Simulation summary

DFT-PBEsol gives Ga_Ge (3-fold site) in Co₂Hf₃Ge₄ (C2/m) (1 in 16) (remark: doubtful: the cells may be in different spin or electronic states, so their differences needn't come from the stated change) a density of electronic states g(E) within roughly 0.4 eV on either side of the Fermi level of 0.538 states/eV per atom. DFT-HSE06 predicts that Co substituting for Fe in NaLa2FeO6 (R-3) (1 in 4) has a substitution energy of 1.78 eV. DFT-r2SCAN gives V_Rh⁰ in Hf₂Rh (Fd3̄m) (24-atom cell) a mean outward NN displacement Δr around the defect of -0.197 angstrom and a maximum atomic displacement in the host lattice of 0.370 angstrom. DFT-PBEsol gives V_Sb⁰ in Sc₄BiSb₂ (I4̄2d) (28-atom cell) a density of electronic states g(E) within roughly 0.4 eV on either side of the Fermi level of 1.083 states/eV per atom. DFT-r2SCAN predicts that Co_Fe in YFe₂Ge₂ (I4/mmm) (1 in 10) has a density of electronic states g(E) within roughly 0.4 eV on either side of the Fermi level of 0.678 states/eV per atom, a spin polarisation of the electronic states near the Fermi level of -33.00 %, a total magnetic moment per cell of 21.1 μB and a largest local magnetic moment (spin contribution) of 2.424 μB. DFT-PBEsol gives a thin film exposing the (100) face of MgMnGe (about 8 Å thick, with Ga for the outermost Mg) a magnetic moment of 0.82 μ_B/atom. DFT-HSE06 gives LaZn₂Al₂ (I4/mmm) a density of electronic states g(E) within roughly 0.4 eV on either side of the Fermi level of 0.248 states/eV per atom. MS-B86bl gives Fe₆Ga₂B (P6̄2m) a density of electronic states g(E) within roughly 0.4 eV on either side of the Fermi level of 0.597 states/eV per atom, a spin polarisation of the electronic states near the Fermi level of -43.01 % and a largest local magnetic moment (spin contribution) of 2.467 μB. DFT-r2SCAN predicts that Vac_V⁰ (next to 8 V) in V₂Ru (P3̄m1) (36-atom cell, V-rich) has an E_f of 2.44 eV. DFT-r2SCAN predicts that Si substituting for In (site 5 of 5) in In5GaAs3Sb3 (Pmm2) (1 in 10) (remark: doubtful) has a substitution energy of 1.42 eV. DFT (LDA) predicts that the (100) surface of Ca2Ir2Ga (Immm) (4.0 Å film) has an electron work function of 3.63 eV. DFT-PBEsol predicts that the (100) surface of BeAg2SnS4 (I-42m) (13.1 Å film) has an E_vac − E_VBM of 5.26 eV. SevenNet-0 (machine-learned potential) gives CsAgBiCl₆ (C2) a volume per atom of 38.3 Å³/atom. DFT-PBEsol predicts that the (110) surface of Fe3RhCo2 (P4/mmm) (8.1 Å film) has an electron work function of 4.96 eV. DFT-PBEsol predicts that V_W⁰ (site 1 of 3) in W₇Mo₅ (Cmmm) (24-atom cell, Mo-rich) has an E_f of 3.52 eV. MACE-MPA-0+D3(BJ) (machine-learned potential) predicts that Te_Se (site 2 of 2) in Hg₄SSe₃ (Pmn2₁) (1 in 12) has a substitution energy of 0.27 eV. DFT-PBEsol predicts that GdIr₂Si₂ (I4/mmm) (remark: not the ground state) has a lattice parameter a of 4.046 angstrom and a length of lattice vector c of 9.954 angstrom. Experimentally, it has a = 4.06, c = 9.93 Å (X-ray diffraction). DFT-r2SCAN predicts that a neutral Cu vacancy in Ti2MoCu (Fm-3m) (32-atom cell, from the pure elements) has an E_f of 2.15 eV. DFT-PBEsol gives Sc₃Au₂AlZn₃ (Cm) (remark: doubtful: the cell and its end members may not have kept one structure) a mixing energy relative to Sc₃Au₂Zn₄ and Sc₃Au₂Al₄ in the C2/m structure of -10.85 meV per atom. DFT-HSE06 gives NaLiCO₃ (P6₃/mmc) a ρ of 2.076 g/cm3, a ⟨dNN⟩ of 1.659 angstrom, a lattice parameter a of 5.062 angstrom, a length of lattice vector c of 6.483 angstrom, a mean nearest-neighbour (NN) distance of sodium for a coordination number of 6 of 2.310 angstrom and a mean nearest-neighbour (NN) distance of lithium for a coordination number of 6 of 2.538 angstrom. DFT-PBEsol gives Cr₂Al₃ (P4₁32) a lattice parameter a of 6.452 angstrom, a ρ of 4.574 g/cm3, a ⟨dNN⟩ of 2.551 angstrom and a shortest nearest-neighbor distance of 2.397 angstrom. DFT-PBEsol predicts that A15 Mo₃Ge has a volume per atom of 14.8 Å³/atom. DFT-HSE06 gives V_Nb⁰ in NbCo₄Ni (F4̄3m) (24-atom cell) a density of electronic states g(E) within roughly 0.4 eV on either side of the Fermi level of 0.454 states/eV per atom, a spin polarisation of the electronic states near the Fermi level of -33.49 %, a total magnetic moment per cell of 30.66 μB and a largest local magnetic moment (spin contribution) of 2.119 μB. r2SCAN+D3(BJ)+SOC gives In_As⁰ (site 3 of 3) in In₄Ga₂As₃Sb₃ (P1) (36-atom cell, from the pure elements) (remark: doubtful: it includes the strain energy of another functional's geometry) an E_f of 2.00 eV.